formula  space group  system  functional  remark  computed E_g [eV]  experimental value
ordered In0.5Al0.5P  Pmm2  -  r2SCAN meta-GGA  -  1.80  In0.5Al0.5P (alloy, F-43m): smallest direct gap = 2.69 eV (film, 5 K)
Si7C  Pmm2  on the lattice of Ge7C  SCAN  doubtful: the gap is so narrow that the bands may be crossed or inverted  0.08  -
Zr2PdCu3Al2  P3m1  -  GGA-PBEsol  -  0.00  -
CGe7  P3m1  -  r2SCAN meta-GGA  -  0.00  -
ZrTiGeS6  P3m1  -  DFT-LDA  doubtful: the gap is so narrow that the bands may be crossed or inverted  0.06  -
delta1-MoN  -  [11-20]–[0001] shear strain: +2.4%  DFT-LDA  -  0.00  unstrained MoN (hexagonal, ordered, P63mc): band gap = 0 eV (a metal, no gap)
Al4P2AsSb  I-42m  -  DFT-LDA  -  0.80  -
Sr2AgZn  Fm-3m  -  GGA-PBEsol  -  0.00  -